Simulation summary

1. Ni2WMoO8 [C2/m]: PBE+U cell parameter a 9.725 angstrom, lattice parameter b 8.847 angstrom, cell parameter along the c axis 7.840 angstrom, β angle of the conventional unit cell 114.5 degrees
2. orthorhombic Al4B4N7P [Pmm2]: DFT (LDA) direction-averaged hole mass mh (harmonic mean) 1.074 mₑ
3. B2 MnNi [Pm-3m]: DFT (LDA) elastic stiffness coefficient c12 181.0 GPa, elastic stiffness coefficient c44 120.5 GPa, maximum atom-resolved spin moment 3.315 μ_B, Poisson's ratio νH in the Hill approximation 0.366
4. monoclinic Ni3Co2Fe5 [P2/m]: SCAN DOS within ~0.2 eV of EF 0.725 states/eV per atom, spin polarization near the Fermi level -62.38 %, maximum atom-resolved spin moment 2.799 μ_B
5. cubic HgIr4Zr [F-43m]: DFT (LDA) mass density 18.21 g/cc, mean NN distance 2.720 angstrom, cell parameter a 7.287 angstrom, mean bond length between the Hg site and its 16 nearest neighbours 3.054 angstrom
6. tetragonal AlRuLa2O6 [P4/mmm]: DFT (LDA) (remark: doubtful: it includes the strain energy of another functional's geometry) formation enthalpy -3.06 eV per atom
7. rhombohedral ZnBe3S3Se [R3m]: DFT-PBEsol (remark: without LO-TO splitting) ω_max(Γ) 615 cm^-1
8. cubic CsCl [Pm-3m], -1.5% biaxial strain in the (110) plane: HSE06@PBE calculated electronic band gap 6.45 eV; vs measured: unstrained CsCl (Pm-3m): band gap = 8.3 eV
9. MnCoB2 [I-4m2]: DFT-r2SCAN net magnetization 0.55 μB/atom; vs measured: Co0.5Mn0.5B (alloy, Pnma): saturation moment per atom = 0.4245 μB (VSM)
10. monoclinic Ni2PdCoSi8 [Cm], +1.6% biaxial strain in the (010) plane: DFT-PBEsol DOS within ~0.4 eV of EF 0.240 states/eV per atom, elastic strain energy 5.408 meV atom⁻¹, mean in-plane normal stress in the tension-positive convention 4.060 GPa
11. cubic Ta [Fm-3m]: DFT-PBEsol mass density 16.49 g/cc, mean NN distance 2.954 angstrom, cell parameter a 4.177 angstrom, mean bond length between the Ta site and its 12 nearest neighbours 2.954 angstrom; vs measured: Ta (bcc, Im-3m): density = 16.7 g/cm³ (293 K)
12. monoclinic ZrCl4 [C2/c], on the lattice of TiCl4: PBE+D3(BJ) static εr 6.7